First-principles data

| formula | space group | system | method | remark | result | experiment |
|---|---|---|---|---|---|---|
| tungsten vanadium sulfide (WVS4) | P-3m1 | biaxial ε∥ = -2%, (0001) plane | PBE+D3(BJ) | - | ε⊥ (normal to the (0001) plane) 0.757 % | - |
| Hg2SSe | Cm | - | PBE | - | heat of formation -0.15 eV atom⁻¹ | - |
| ScGeBi3Te7 | P3m1 | - | r2SCAN+rVV10 | - | directional harmonic mean hole mass ⟨1/mh*⟩⁻¹ 0.285 m₀ | - |
| MnAu | Pm-3m | - | PBEsol | not the ground state | average volume per atom 15.7 Å^3/atom | - |
| 2H-WSSe | - | - | PBE+D3(BJ) | - | K0 62 GPa | - |
| strontium zirconium titanium oxide (Sr2ZrTiO6) | P4/mmm | - | r2SCAN | - | heat of formation -3.48 eV atom⁻¹ | - |
| trigonal Te | P3121 | +1.5% biaxial strain in the (10-10) plane | PBE | - | E(ε) − E(0) 2.212 meV atom⁻¹; average in-plane stress (tensile positive) 0.674 GPa | - |
| manganese(II) chloride | - | two-dimensional crystal, in the CoCl2 lattice | revPBE | - | largest single-site spin moment (m_max) 4.557 Bohr magnetons | - |
| Sn3Ge3N8 | R3 | - | HSE06 | - | calculated energy band gap 1.66 eV | - |
| sphalerite-type cadmium selenide | - | - | r2SCAN | - | electron band mass 0.09 m₀ | CdSe (F-43m): electron mass 0.119 m_e (film, doped, 10.5 nm, 4.2 K, cyclotron resonance) |
| intermetallic BaMnZn2 | P4/mmm | spin-polarized, FM | LAK | - | net magnetic moment μ 0.98 μB per atom | - |
| SnSiO4 | P2 | - | mBJ | - | calculated energy band gap 4.64 eV | - |
| α-mercuric iodide | - | (001) plane strained biaxially by +2.4%, remaining dimensions unchanged | PBE+D3(BJ) | - | average nearest-neighbor distance ⟨dNN⟩ 2.852 Å; smallest first-neighbour distance of iodine 2.852 Å; longest I–X distance (X = first-shell neighbor) 2.852 Å | - |
| GeSi2O6 | C222 | at a pressure of 6 GPa | PBEsol | - | average volume per atom 14.1 Å^3/atom | - |
| BaSrHfSnO6 | Pmmm | uniaxial [010] strain of -1.6% | HSE06@PBE | - | calculated min. direct gap 5.478 eV | - |
| platinum boride (Pt4B3) | C2/c | - | r2SCAN | - | density of states N(E) averaged over approximately EF ± 0.4 eV 0.213 states/eV per atom | - |